Simulation summary

At the GGA-PBE level, TlTaO3 (Fd-3m) shows a magnetic moment of 0.0 μB per atom.

According to r²SCAN, A15 trivanadium silicide (Pm-3n, #223) has a largest atomic moment of 0.18 μB, a magnetisation of 0.17 T, a size of the spin polarisation at Fermi level of 32 % and a lead of parallel spins over the best other order of 3.6 meV per magnetic atom.

According to r²SCAN, CsCO (I4/mmm) has a volume of 22 Å³ per atom.

According to r²SCAN, Ba$_{2}$UHfO$_{6}$ (Fm-3m, #225) (remark: the magnetic order is undecided) has a largest atomic moment of 1.62 μB, a magnetisation of 0.14 T and a lead of parallel spins over the best other order of 0.4 meV per magnetic atom.

According to r²SCAN, Y$_{2}$Ni$_{3}$Zn$_{14}$ (R-3m, #166) has a volume of 15 Å³ per atom.

At the r²SCAN level, NaCo₂Al₃O₉ (P3̄, No. 147) shows a volume of 9 Å³ per atom.

At the HSE level, BaCaTiO$_{4}$ (Cmcm, #63) shows a calculated least direct gap of 5.38 eV.

According to r²SCAN, CaCu$_{2}$Si$_{2}$ (I4/mmm, #139) has a formation energy of -0.4 eV per atom.

Experiment gives TmAu3 (Pmmn) a volume of 18.83 Å³/atom (diffraction). According to GGA-PBE, TmAu$_{3}$ (Pmma, #51) has a volume of 20 Å³ per atom.

At the r²SCAN level, Pd$_{3}$Pt$_{3}$Cu$_{2}$Zn$_{4}$ (P4/mmm, #123) shows a formation energy of -0.5 eV per atom.

According to GGA-PBE, NpRh$_{4}$As$_{3}$ (P4/mmm, #123) has a largest atomic moment of 3.82 μB, a magnetisation of 0.00 T, a size of the spin polarisation at Fermi level of 0.0 % and a lead of parallel spins over the best other order of 0.0 meV per magnetic atom.

According to the Hubbard-I limit (on PBEsol, with multiplets scaled to measurement), europium oxysulfate (I-42m, #121) has a charge-transfer energy from the filled bands to the 4f shell of 3.2 eV and a valence of the lanthanide in the Hubbard-I limit of 3.